First-principles data

Calculations on cubic Mg<sub>2</sub>ScCu (space group F-43m, #216) with WC yield a N(E) within ~0.2 eV of E<sub>F</sub> of 0.625 states/eV per atom and a mean Fermi speed of 3.849 10⁵ m/s.
Calculations on Zn4SSeTe2 (space group #121) with Stillinger-Weber (force field) yield a mean atomic volume of 25 Å³ per atom.
Calculations on BaHSI (space group P63mc) with MS0 yield an enthalpy of formation of -1.5 eV atom⁻¹.
With mBEEF, we obtain for tetragonal Ti<sub>2</sub>W<sub>2</sub>Ru (space group I4/mmm, #139) a N(E) within ~0.2 eV of E<sub>F</sub> of 0.534 states/eV per atom.
With HSE06 hybrid DFT, we obtain for In3Al2P2As3 (space group Imm2) (+1.5% shear strain between [100] and [001]) a mean nearest-neighbor separation of 2.509 Å, a min. P–1NN distance of 2.411 Å and a d<sub>max</sub> from P to its first coordination shell of 2.558 Å.
Calculations on tetragonal LaY<sub>2</sub>In<sub>3</sub> (space group P4/mmm, #123) with DFT (PBEsol) yield a N(E) within ~0.2 eV of E<sub>F</sub> of 0.543 states/eV per atom, a G<sub>VRH</sub> of 25.65 GPa, a polycrystalline Young's modulus (Hill) of 67.43 GPa, an elastic stiffness coefficient c<sub>11</sub> of 71.61 GPa, an elastic stiffness coefficient c<sub>12</sub> of 54.70 GPa and an elastic stiffness coefficient c<sub>13</sub> of 53.78 GPa.
Calculations on orthorhombic Mn<sub>6</sub>Mo<sub>2</sub>W (space group Fmmm, #69) with DFT (PBEsol) yield a computed E<sub>g</sub> of 0.0 eV.
Calculations on monoclinic Mg<sub>2</sub>Si<sub>2</sub>As<sub>3</sub>P (space group C2, #5) with SCAN+rVV10 (remark: doubtful: it includes the strain energy of another functional's geometry) yield an excess enthalpy over a mechanical mixture of I-42d MgSiP<sub>2</sub> and I-42d MgSiAs<sub>2</sub> of 2.346 meV/atom.
Calculations on In2Al2N3P (space group Pmm2) with PET-OMAD-S (machine-learned potential) yield a minimum optical phonon frequency ω<sub>min</sub> at the Γ point (imaginary modes negative) of 80.91 cm-1.
With AM05, we obtain for ε-tetramanganese nitride (6 GPa) a mean atomic volume of 10 Å³ per atom. Experiment gives Mn4N (Pm-3m) at ambient pressure a volume of 11.57 Å³/atom (diffraction).
With r2SCAN meta-GGA, we obtain for tetragonal In<sub>4</sub>AlAs<sub>5</sub> (space group I-4m2, #119) (at the lattice parameters of In<sub>4</sub>AlP<sub>5</sub>) a computed E<sub>g</sub> of 1.1 eV.
With r2SCAN meta-GGA, we obtain for monoclinic CsTlIn<sub>2</sub>I<sub>4</sub> (space group P2/m, #10) (uniaxial strain ε = -1% along [010]) an energy difference ΔE with respect to the unstrained lattice of 0.114 meV/atom and a uniaxial tensile stress (negative in compression) of -0.077 GPa.
Calculations on IrAgCu2 (space group P4/mmm) with PET-OMat-S (machine-learned potential) yield an elastic stiffness coefficient c<sub>44</sub> of 74.61 GPa, a Poisson's ratio from the Hill-averaged bulk and shear moduli of 0.342, a longitudinal acoustic velocity (polycrystalline average) of 4.251 km s⁻¹, a polycrystalline transverse sound velocity of 2.084 km s⁻¹ and a Debye temperature from elastic constants of 289.1 K.
With DFT (PBEsol), we obtain for MgZn5O6 (space group P31m) a conduction-band effective mass of 0.18 m_0.
With DFT-LDA, we obtain for CsRbZn2I6 (space group Cm) (remark: doubtful: it relaxed to a cell whose proportions differ from the given one's by over 8%) an enthalpy of formation of -1.3 eV atom⁻¹.
Calculations on cubic K<sub>2</sub>SnNbO<sub>6</sub> (space group Fm-3m, #225) with DFT-LDA yield a mean atomic volume of 13 Å³ per atom.
Calculations on hexagonal YIrP (space group P-62m, #189) with DFT (PBEsol) yield a mean atomic volume of 17 Å³ per atom.
Calculations on tetragonal LaZrBi (space group P4/nmm, #129) with WC yield a N(E) within ~0.4 eV of E<sub>F</sub> of 1.028 states/eV per atom.
Calculations on NbAg4 (space group I4/m) (-3% biaxial strain in the (001) plane) with PET-OMAD-S (machine-learned potential) yield an energy difference ΔE with respect to the unstrained lattice of 13.68 meV/atom and an average of the two in-plane principal stresses (tension taken as positive) of -4.883 GPa.
Calculations on CdHgTe2 (space group P-4m2) (1 + 1 superlattice) with evGW0@r2SCAN yield a computed E<sub>g</sub> of 0.6 eV.
Calculations on tetragonal Fr<sub>5</sub>HCl<sub>4</sub> (space group I4/m, #87) with DFT (PBEsol) yield a computed E<sub>g</sub> of 2.7 eV.
Calculations on rhombohedral zinc aluminum sulfide (space group R-3m, #166) with DFT-LDA yield a mean atomic volume of 19 Å³ per atom. In experiments on ZnAl2S4 (Fd-3m), the volume is 17.88 Å³/atom (diffraction).
With AM05, we obtain for orthorhombic PtCuPSe<sub>2</sub> (space group Cmc2<sub>1</sub>, #36) (remark: doubtful: it includes the strain energy of another functional's geometry) an enthalpy of formation of -0.4 eV atom⁻¹.
With PBEsol+SOC, we obtain for orthorhombic VAg<sub>2</sub> (space group Cmcm, #63) (remark: not the ground state) a N(E) within ~0.2 eV of E<sub>F</sub> of 1.003 states/eV per atom, a maximum spin magnetic moment on a single atom of 1.528 μB and a magnitude of the largest atomic orbital magnetic moment of 0.020 μB.